crystal & symmetry & functional & volume [Å3/atom] & measured \\
\hline
KPtRbTe2 & Imm2, orthorhombic & hybrid DFT (HSE06) & 34 & - \\
tysonite-type BiF3 & - & DFT (PBEsol) & 13 & BiF3 (Fm-3m): volume = 12.10 Å³/atom (295 K, diffraction) \\